Simulation summary

Q: What does r2SCAN give for Sc2PdAg [P4/mmm, No. 123]?
A: The electronic density of states near the Fermi level (within about 0.2 eV) is 0.753 states/eV per atom and the mean Fermi velocity ⟨v_F⟩ is 5.076 10⁵ m/s.

Task: estimate the HSE12s result for FrLiHgS2 [I-4m2, No. 119].
Answer: calculated minimum vertical band gap 2.086 eV

Task: estimate the optB88-vdW result for SrFeRhP2 [I-4m2, No. 119].
Answer: electronic density of states near the Fermi level (within about 0.2 eV) 0.423 states/eV per atom, isotropic shear modulus μ (Hill approximation) 47.75 GPa, Hill-averaged Young's modulus 122.5 GPa, stiffness matrix element C11 205.3 GPa, stiffness matrix element C12 79.94 GPa and stiffness matrix element C13 56.11 GPa

Task: estimate the PBEsol result for KLiZnTe2 [I-4m2, No. 119].
Answer: enthalpy of formation -0.82 eV atom⁻¹

Q: What does PET-MAD-S 1.6 (machine-learned potential) give for ZrVSn [P4/nmm, No. 129]?
A: The enthalpy of formation is -0.36 eV atom⁻¹.

Q: What does r²SCAN+D3(BJ) give for SrCu2Sn2 [C2/m, No. 12] (+1% uniaxial strain along [001])?
A: The electronic density of states near the Fermi level (within about 0.2 eV) is 0.368 states/eV per atom, the energy difference ΔE with respect to the unstrained lattice is 0.623 meV atom⁻¹ and the uniaxial normal stress (compression negative) is 1.003 GPa.

Task: estimate the r2SCAN result for SiSn [P3m1].
Answer: calculated minimum vertical band gap 0.631 eV

Q: What does r²SCAN+D3(BJ)-ATM give for silver aluminium telluride [R-3m, No. 166]?
A: The lowest Γ-point phonon frequency excluding acoustic modes (imaginary reported as negative) is 39.01 1/cm, the average electronic part of the relative permittivity is 8.443 and the directionally averaged long-wavelength refractive index is 2.906.

Q: What does r2SCAN give for ZnAgIn2Al6 [Amm2, No. 38]?
A: The electronic density of states near the Fermi level (within about 0.4 eV) is 0.308 states/eV per atom, the isotropic shear modulus μ (Hill approximation) is 28.34 GPa, the Hill-averaged Young's modulus is 74.36 GPa, the Γ-point frequency of the computational cell's topmost phonon branch is 365.7 1/cm, the enthalpy of mixing ΔH_mix from the Cm end members ZnInAl3 and AgInAl3 is -1.008 meV atom⁻¹ and the Poisson's ratio from the Hill-averaged bulk and shear moduli is 0.312.

Task: estimate the MS2 result for Li5Se [P-62m, No. 189] (remark: doubtful: it includes the strain energy of another functional's geometry).
Answer: enthalpy of formation -0.48 eV atom⁻¹

Q: What does WC give for LiZrNO [P-6m2, No. 187]?
A: The electron band mass is 0.53 m_e.

Q: What does r2SCAN give for Si2CGe [Fmm2, No. 42] (-0.8% uniaxial strain along [001])?
A: The first-shell Si bond distance (max.) is 1.923 Å and the average strain perpendicular to the loading direction is 0.187 %.

Task: estimate the r2SCAN result for YPtAuAg [I-4m2] (-0.5% uniaxial strain along [001]).
Answer: volume per atom 18.8 A^3/atom

Task: estimate the r2SCAN result for Nb3Sb [Pm-3n, No. 223] (+2.4% biaxial strain in the (110) plane).
Answer: volume per atom 18.9 A^3/atom
In the lab, unstrained Nb3Sb (Pm-3n) shows a volume of 18.24 Å³/atom (diffraction).

Q: What does HSE06 give for V4ZnC2Sb [P-6m2, No. 187]?
A: The calculated band gap is 0.00 eV.

Q: What does HSE06 give for Zr3Ti3Ge2P [P-62m, No. 189]?
A: The electronic density of states near the Fermi level (within about 0.2 eV) is 0.203 states/eV per atom.

Q: What does HSE06 give for NiZnAs [P4/nmm, No. 129]?
A: The electronic density of states near the Fermi level (within about 0.2 eV) is 0.296 states/eV per atom.

Q: What does HSE06 give for Si3GeS4Se4 [P1, No. 1]?
A: The Γ-point frequency of the computational cell's topmost phonon branch is 534.5 1/cm and the enthalpy of mixing ΔH_mix from the Cc end members GeSSe and SiSSe is -1.563 meV atom⁻¹.

Task: estimate the r2SCAN result for WSi2C3 [Imm2, No. 44] (+1.5% uniaxial strain along [001], other dimensions held).
Answer: average distance from each atom to its closest neighbor 1.912 Å, distance from silicon to the closest atom in its first coordination shell 1.884 Å and first-shell Si bond distance (max.) 1.913 Å

Q: What does r2SCAN give for BeCd3HgTe5 [P1, No. 1]?
A: The avg. distance from Hg to its 4 NNs is 2.846 Å.

Task: estimate the BLYP result for TiZn2Sb [P4/mmm] (remark: doubtful).
Answer: mean Fermi velocity ⟨v_F⟩ 4.025 10⁵ m/s

Q: What does HSE06 give for LiCd2AlSe4 [I-42m, No. 121]?
A: The density ρ is 4.579 g/cm³, the average distance from each atom to its closest neighbor is 2.486 Å, the lattice constant a is 6.023 Å, the c lattice constant is 11.49 Å and the mean distance d_avg of the 4 nearest atoms from the Li site is 2.587 Å.

Q: What does PET-OMat-S (machine-learned potential) give for K2PdH2 [I4/mmm, No. 139]?
A: The isotropic shear modulus μ (Hill approximation) is 10.75 GPa, the Hill-averaged Young's modulus is 26.79 GPa, the stiffness matrix element C11 is 31.62 GPa, the stiffness matrix element C12 is 11.07 GPa, the stiffness matrix element C13 is 7.95 GPa and the stiffness matrix element C33 is 41.57 GPa.

Task: estimate the PBEsol result for ZrTi2Cu [P4/mmm, No. 123].
Answer: room-temperature resistivity 58.8 uOhm cm